First-principles data

1. La$_{4}$FeO$_{8}$ in Cmmm: DFT-HSE06 sizes of the largest moments within atomic spheres (Fe) 3.11 μB, sizes of the largest moments within atomic spheres (O) 0.11 μB
2. Ca$_{2}$Ta$_{2}$VO$_{8}$ in C2/c: DFT-HSE06 sizes of the largest moments within atomic spheres (V) 2.24 μB
3. AcCo2PaO6 in R-3: DFT-HSE06 sizes of the largest moments within atomic spheres (Co) 2.58 μB
4. AgCuVO4 in I-4: DFT-HSE06 sizes of the largest moments within atomic spheres (Cu) 0.73 μB [measured: AgCuVO4 (Pnma): ordered moment 0.13 μB (for Cu, 0.13 K, neutron powder diffraction)]
5. orthorhombic GdVO$_{3}$: DFT-HSE06 sizes of the largest moments within atomic spheres (Gd) 6.86 μB, sizes of the largest moments within atomic spheres (V) 1.52 μB
6. CoSn2V3(PO4)6 in P1: DFT-HSE06 sizes of the largest moments within atomic spheres (Co) 2.61 μB, sizes of the largest moments within atomic spheres (V) 0.79 μB
7. KV$_{6}$O$_{11}$ in P2$_{1}$: DFT-HSE06 sizes of the largest moments within atomic spheres (V) 1.49 μB
8. monoclinic Li$_{3}$V$_{2}$(PO$_{4}$)$_{3}$: DFT-HSE06 sizes of the largest moments within atomic spheres (V) 1.52 μB
9. BaInOsO$_{6}$ in P312: DFT-HSE06 sizes of the largest moments within atomic spheres (Os) 0.43 μB
10. Rb2LiPa2Se6 in C2/m: DFT-HSE06 sizes of the largest moments within atomic spheres (Pa) 0.49 μB
11. Rb$_{3}$Cu$_{2}$InF$_{9}$ in C2/m: DFT-HSE06 sizes of the largest moments within atomic spheres (Cu) 0.43 μB
12. Na$_{3}$CoF$_{7}$ in Cm: DFT-HSE06 sizes of the largest moments within atomic spheres (Co) 0.91 μB